DFT results

With optB86b-vdW, we obtain for HfZrSe2Te2 (space group C2/m) (remark: doubtful: it includes the strain energy of another functional's geometry) a formation enthalpy of -1.09 eV/atom.
With r2SCAN+D3(BJ), we obtain for CsLiOsO4 (space group I-4) (remark: doubtful) an ε_s of 5.1.
With HSE06, we obtain for La2SeSF2 (space group Imm2) (remark: doubtful: it includes the strain energy of another functional's geometry) an energy of mixing ΔE_mix (reference states: LaSF and LaSeF, both in space group P6̄m2) of 6.867 meV atom⁻¹.
With EAM (force field), we obtain for tetragonal Ni₃WTi₄ (space group P4/mmm, tetragonal) (remark: doubtful: it relaxed to a cell whose proportions differ from the given one's by over 8%) a lowest zone-centre optic mode frequency (negative when imaginary) of 82.15 cm⁻¹.
With HSE12, we obtain for IrRhPt10 (space group C2/m) (+1.5% biaxial strain in the (001) plane) a calculated electronic band gap of 0.00 eV.
With PET-OMAD-S (machine-learned potential), we obtain for tetragonal PdNb₂Zr₂ (space group I4/mmm, tetragonal) a C44 of 43.87 GPa, a Poisson's ratio (Voigt–Reuss–Hill average) of 0.357, a longitudinal sound velocity v_l (polycrystalline) of 4.677 km s⁻¹, a transverse sound velocity v_t of the polycrystalline aggregate of 2.206 km s⁻¹ and a Debye temperature (elastic) of 279.4 K.
With sX-LDA, we obtain for trigonal Zn₃Se₂Te (space group P3m1, trigonal) an effective mass of electrons of 0.13 m₀.
Calculations on trigonal manganese ditelluride (MnTe₂) (space group P3̄m1, trigonal) with BEEF-vdW yield a cell volume per atom of 27.5 A^3/atom. As measured, MnTe2 (Pa-3) has a volume of 27.89 Å³/atom (diffraction).
Calculations on CdZn5S4Se2 (space group P3m1) (at 2 GPa) with r²SCAN yield an ε_s of 8.7.
With PET-OMat-S (machine-learned potential), we obtain for tetragonal InBSb₂ (space group P4̄m2, tetragonal) (remark: without LO-TO splitting) an ω_max(Γ) of 483 cm⁻¹.
With vdW-DF2, we obtain for rhombohedral hafnium disulphide (HfS₂) (space group R3̄m, rhombohedral) (at p = 1.5 GPa) a cell volume per atom of 23.7 A^3/atom.
With MS-PBEl, we obtain for orthorhombic MgSiN2 (space group Pna21) (+2.25% biaxial strain in the (100) plane, other dimensions held) a strain-induced change in total energy of 13.09 meV atom⁻¹ and a mean in-plane stress σ_∥ (positive = tensile) of 8.843 GPa.
Calculations on tetragonal Mo₅Ta₂Nb (space group I4/mmm, tetragonal) with r²SCAN yield a crystal density of 11.82 g/cc, an average nearest-neighbor distance of 2.773 Å, a lattice constant a of 6.403 Å, a unit-cell parameter c of 6.403 Å and a Ta-site bond length averaged over the 8 nearest neighbours of 2.773 Å.
Calculations on orthorhombic NbTaHfC₂ (space group Imm2, orthorhombic) (+2% biaxial strain in (001), no Poisson relaxation) with MACE-MPA-0 (machine-learned potential) yield a strain-induced change in total energy of 17.24 meV atom⁻¹ and a mean in-plane stress σ_∥ (positive = tensile) of 9.601 GPa.
With r²SCAN, we obtain for orthorhombic Ti₄CN₃ (space group Cmmm, orthorhombic) a lattice constant a of 6.033 Å, a length of lattice vector b of 8.526 Å, a unit-cell parameter c of 3.010 Å, a crystal density of 5.266 g/cc and an average nearest-neighbor distance of 2.121 Å.
With PBEsol, we obtain for Ga2Al2N3Sb (space group C2) a calculated electronic band gap of 0.00 eV.
Calculations on NdIr2 (space group Fd-3m) with rMS-RPBEl yield a cell volume per atom of 18.1 A^3/atom. Experiment gives it a volume of 18.33 Å³/atom (diffraction).
With DD-RSH-CAM, we obtain for chalcopyrite cadmium germanium diphosphide (space group I4̄2d, tetragonal) (under uniaxial strain of -1% in the [001] direction) a calculated smallest direct gap of 1.650 eV. Measurements on unstrained CdGeP2 (chalcopyrite, I-42d) find a band gap of 1.72 eV.
Calculations on SiO2 (space group Pnma) with evGW0@r2SCAN yield a calculated electronic band gap of 8.88 eV. In the lab, SiO2 (phase not stated) shows a band gap of 9.0 eV (indirect).
Calculations on CsRbAu2Te2Se4 (space group C2) (+0.5% uniaxial strain along [100]) with HSE06 yield a calculated smallest direct gap of 2.014 eV.
Calculations on monoclinic BiSb₃Te₆ (space group Cm, monoclinic) with MACE-MPA-0+D3(BJ) (machine-learned potential) yield a cell volume per atom of 32.9 A^3/atom.
With HSE06, we obtain for LiSrP (space group P-6m2) (-1.2% biaxial strain in the (11-20) plane) a lowest zone-centre optic mode frequency (negative when imaginary) of 140.6 cm⁻¹.
With LDA, we obtain for MgLuYAl (space group F-43m) a bulk modulus B_0 of 65 GPa.
Calculations on monoclinic ordered Ge₀.₅Sn₀.₅S (space group C2/m, monoclinic) with PBEsol yield a VRH shear modulus G of 35.69 GPa, a Hill Young's modulus E_H of 89.06 GPa, a Poisson's ratio (Voigt–Reuss–Hill average) of 0.248, a longitudinal sound velocity v_l (polycrystalline) of 4.639 km s⁻¹, a transverse sound velocity v_t of the polycrystalline aggregate of 2.686 km s⁻¹ and a Debye temperature (elastic) of 319.5 K.